First-principles data

crystal & space group & system & lab value & functional & average volume per atom [A^3/atom] \\
\hline
monoclinic CHf$_{3}$N$_{2}$ & P2$_{1}$/m & biaxially strained by +1% in the (001) plane & - & PBEsol & 11.8 \\
orthorhombic DySb$_{3}$V & Pbcm & - & - & PBE & 24.1 \\
Ti2AlSn & P63/mmc & - & - & PBEsol & 18.0 \\
LaVMo2 & P2/m & - & - & PBEsol & 19.0 \\
trigonal Br$_{2}$InK & P$\bar{3}$m1 & - & - & PET-MAD-S 1.6 (machine-learned potential) & 36.3 \\
monoclinic Se$_{3}$Te$_{5}$W$_{4}$ & Pm & - & - & r2SCAN+D3(BJ) & 24.0 \\
rhombohedral BiLiSe$_{3}$ & R$\bar{3}$c & - & - & PBEsol & 24.1 \\
rhombohedral B$_{6}$Eu$_{2}$O$_{12}$Zn & R$\bar{3}$ & - & - & PBE+U & 11.2 \\
tetragonal Pb$_{2}$Te$_{3}$Zn & I4/mmm & - & - & r²SCAN & 31.7 \\
hexagonal nickel(II) selenide & P6$_{3}$/mmc & - & volume = 15.51 Å³/atom (diffraction) & r²SCAN & 15.2 \\
Ir2NiAgAl4 & Cmmm & - & - & LDA & 13.3 \\
RuVO4 & Cmmm & - & - & PBE & 10.2 \\